DFT results

[MS1] TiNbSi2As2 (P4mm): mean atomic volume = 15.8 A^3/atom
[PBEsol+D3] orthorhombic Al5P3As2 (Imm2, #44): mean atomic volume = 21.1 A^3/atom
[PBEsol] Rh4NiIrAl6 (I4/mmm): mean atomic volume = 13.0 A^3/atom
[MS2] cubic Zr2MoPd (Fm-3m, #225): mean atomic volume = 18.1 A^3/atom
[r²SCAN+D3(BJ)] Ba2SeH2 (I4/mmm), -1% biaxial strain in the (100) plane: mean atomic volume = 23.5 A^3/atom
[B3LYP+SOC] tetragonal Au2CdI4 (I-42m, #121): mean atomic volume = 41.5 A^3/atom
[MACE-MPA-0 (machine-learned potential)] orthorhombic HfZr2TiN2 (Amm2, #38): mean atomic volume = 15.1 A^3/atom
[r2SCAN] orthorhombic Ta2CuRuNi2Ga2 (C222, #21): mean atomic volume = 13.7 A^3/atom
[PBEsol] orthorhombic K2CdTe2 (Ibam, #72): mean atomic volume = 37.3 A^3/atom
[HSE06] trigonal In2NP (P3m1, #156): mean atomic volume = 20.2 A^3/atom
[PBEsol] cubic Pd3Ag (Pm-3m, #221), biaxial ε∥ = -1.5%, (001) plane: mean atomic volume = 14.9 A^3/atom
[WC] tetragonal MgGa2Te4 (I-4, #82): mean atomic volume = 31.8 A^3/atom
[HSE06] tetragonal Cu2MgGeTe4 (I-4, #82): mean atomic volume = 28.7 A^3/atom
[PBEsol] triclinic Mg3Hf5ZrIn3 (P-1, #2): mean atomic volume = 20.7 A^3/atom
[PBEsol] TiSi2-type RuAl2: mean atomic volume = 13.7 A^3/atom
[r2SCAN] tetragonal AgCu2Al (I4/mmm, #139): mean atomic volume = 13.6 A^3/atom
[HSE06] monoclinic Ca2SnGeTe4 (P2/m, #10): mean atomic volume = 31.3 A^3/atom
[r²SCAN0] rhombohedral Ga4Al3NP6 (R3m, #160): mean atomic volume = 18.7 A^3/atom
[PBEsol] TiCu2Ga (Fm-3m): mean atomic volume = 13.1 A^3/atom
[PBEsol] LiAgNb2O6 (R3): mean atomic volume = 11.5 A^3/atom
[PBEsol] monoclinic Sc2Zn3Al (Cm, #8): mean atomic volume = 17.1 A^3/atom
[PBEsol] tetragonal Y2ScInN4 (P4/mmm, #123), biaxial ε∥ = -1.5%, (001) plane: mean atomic volume = 12.9 A^3/atom
[rigid-ion Morse (force field)] tetragonal Mg2Zn3O5 (I4/mmm, #139), biaxial ε∥ = +3%, (001) plane: mean atomic volume = 9.6 A^3/atom
[HSE06] Rb4HCl2Br (P2/m), -0.5% uniaxial strain along [100]: mean atomic volume = 36.7 A^3/atom
[PBEsol] orthorhombic CuZn2Ga (Pmm2, #25): mean atomic volume = 13.7 A^3/atom
[r2SCAN] tetragonal Ta4WCr (P4/mmm, #123): mean atomic volume = 16.5 A^3/atom
[HSE06] trigonal SrLaAg2As2 (P-3m1, #164): mean atomic volume = 24.5 A^3/atom
[SevenNet-0 (machine-learned potential)] open-framework silicon (Si24), biaxial ε∥ = -0.5%, (010) plane: mean atomic volume = 21.9 A^3/atom; vs measured: unstrained Si (Fd-3m): volume 20.02 Å³/atom (diffraction)
[HSE12s] SrPbP (P4/nmm): mean atomic volume = 30.0 A^3/atom
[LDA] rhombohedral Sn4SiGe3 (R3m, #160): mean atomic volume = 26.9 A^3/atom
[PBEsol+D3(BJ)] cubic BeO (beryllium oxide) (Pm-3n, #223): mean atomic volume = 8.4 A^3/atom; vs measured: BeO (P63mc): volume 6.90 Å³/atom (diffraction)
[HSEsol] rhombohedral SnZrI6 (R-3, #148): mean atomic volume = 39.0 A^3/atom